Calculated properties

monoclinic Se8Sn3W (P2/m, #10) was studied in LDA (remark: doubtful: it includes the strain energy of another functional's geometry), where its ΔHf equals -0.29 eV per atom.

KBaSb (P-62m) was studied in HSE06, where its conduction-band effective mass equals 0.21 m_e.

Within rVV10, trigonal H2S2Sr (P-3m1, #164) is found to have an arithmetic mean of the Voigt and Reuss shear moduli of 7.77 GPa, a VRH-averaged elastic modulus E of 20.46 GPa, an elastic stiffness c11 of 37.30 GPa, an elastic stiffness c12 of 21.28 GPa and an elastic stiffness c13 of 10.26 GPa.

rhombohedral hexaiododisilane (R-3, #148) was studied in HSE06+D3, where its volume equals 45.7 Å³ per atom. Measurements on it find a volume of 40.90 Å³/atom (173 K, diffraction).

Within MACE-MPA-0+D3(BJ) (machine-learned potential), rhombohedral AlCr2LaO6 (R3, #146) (remark: not the ground state) is found to have a bulk modulus of 195 GPa.

Within r²SCAN+D3(BJ), C7H6FN3O4S2 (P1) is found to have a volume of 10.9 Å³ per atom.

FePt3 (I4/mmm) was studied in PBEsol (remark: not the ground state), where its net magnetization equals 0.00 μ_B/atom. Experimentally, FePt3 (disordered fcc, Fm-3m) has a saturation moment per atom of 1 μB (disordered by cold working, low temperature).

trigonal Ag2As2BaMgO8 (P-3, #147) was studied in WC (remark: doubtful: it includes the strain energy of another functional's geometry), where its ΔHf equals -1.54 eV per atom.

Sb4Te3 (R-3m) was studied in SevenNet-l3i5 (machine-learned potential), where its volume equals 33.2 Å³ per atom.

Within HSE06, monoclinic Cd2MgTe3 (Cm, #8) (Cm-type ordering) is found to have a configurational energy (Cc ordering taken as zero) of 0.069 meV per atom.

Within HSE06, Sr3WO6 (C2/m) (remark: doubtful: it includes the strain energy of another functional's geometry) is found to have a ΔHf of -2.78 eV per atom.

Within DSH, C18H10Cl2O2Te2 (P21/c) is found to have a calculated electronic band gap of 2.56 eV.